Mg2YCo2 (I4/mmm, No. 139) by optB88-vdW → average volume per atom 18 A^3/atom
ZrTi2Al2 (P4/mbm, No. 127) by MACE-MPA-0 (machine-learned potential) → average volume per atom 18 A^3/atom
Nb2VRh (P4/mmm, No. 123) by optPBE-vdW → average volume per atom 16 A^3/atom
PrNiB2 (Amm2, No. 38) by DFT-PBEsol (remark: not the ground state) → average volume per atom 14 A^3/atom
rhombohedral dibismuth tritelluride by r2SCAN+rVV10 → average volume per atom 35 A^3/atom [observed: volume = 33.87 Å³/atom (diffraction)]
InAl3Bi4 (P3m1, No. 156) by PBEsol+SOC → average volume per atom 34 A^3/atom
TaTiRu6 (P4/mmm) by hybrid DFT (HSE06) → average volume per atom 14 A^3/atom
EuNi2Si2 (I4/mmm) by hybrid DFT (HSE06) → average volume per atom 16 A^3/atom
dibismuth triselenide (Bi2Se3) (P2_1/m, No. 11), -1.5% biaxial strain in the (100) plane by r2SCANh+SOC → average volume per atom 32 A^3/atom [observed: unstrained Bi2Se3 (R-3m): volume = 28.38 Å³/atom (diffraction)]
HfSe (I4_1md, No. 109) by hybrid DFT (HSE06) → average volume per atom 19 A^3/atom
SbAlB2P4 (Pm, No. 6) by PET-OMat-S (machine-learned potential) → average volume per atom 17 A^3/atom
ZnScAsSe (R3m, No. 160) by DFT-PBEsol → average volume per atom 25 A^3/atom
In5GaAs2Sb4 (C2), +4.5% biaxial strain in the (001) plane by DFT (r2SCAN) → average volume per atom 33 A^3/atom
Ag2CdGeS4 (I-4, No. 82), +0.75% biaxial strain in the (001) plane by hybrid DFT (HSE06) → average volume per atom 23 A^3/atom
silicon(IV) selenide (SiSe2) (P-3m1, No. 164) by HSE06+D3(BJ) → average volume per atom 20 A^3/atom [observed: SiSe2 (Ibam): volume = 28.25 Å³/atom (diffraction)]
GaAl6P3As4 (C2/m, No. 12) by SCAN+rVV10 → average volume per atom 17 A^3/atom